DFT results

formula; symmetry; case; expt.; theory; remark; result
Cu8Si; I4/mmm; (100) surface, 3.8 Å film; -; HSE06; -; vacuum work function 3.96 eV
Ta₂WVS₈; Pmm2, #25; -; -; rVV10; -; "unit-cell parameter a 3.299 Å; cell length b 12.27 Å; c 5.716 Å"
Hf4Sb2AsP; P-3m1; (11-20) surface, 9.5 Å film; -; HSE06; -; near-Fermi-level density of states (DOS, window half-width ≈ 0.2 eV) 0.249 states/eV per atom
FeSi-type ruthenium monosilicide; P2₁3, #198; -; band gap 0.31 eV (activated resistivity); LAK; -; "calculated largest eigenvalue gap in the neighborhood of the Fermi level 0.386 eV; calculated ε(lowest unoccupied) − ε(highest occupied) 0.386 eV"
NdP; Fm-3m; -; -; HSEsol; -; net spin moment 1.55 Bohr magnetons per atom
La3TiAlS7; P63; -; -; HSE06; doubtful: the cell's symmetry or starting geometry may have kept it from a lower structure; "near-Fermi-level density of states (DOS, window half-width ≈ 0.4 eV) 0.043 states/eV per atom; spin polarisation near the Fermi level 99.84 %"
(110)-oriented Pb₂Sn₄S₃Se₃ surface; P2/m, #10; 3.6 Å thin film; -; HSE06; -; calculated Eg^dir 1.067 eV
(110)-oriented NdIrP surface; I4₁md, #109; 4.3 Å thin film; -; PBEsol+SOC; -; net spin moment 1.08 Bohr magnetons per atom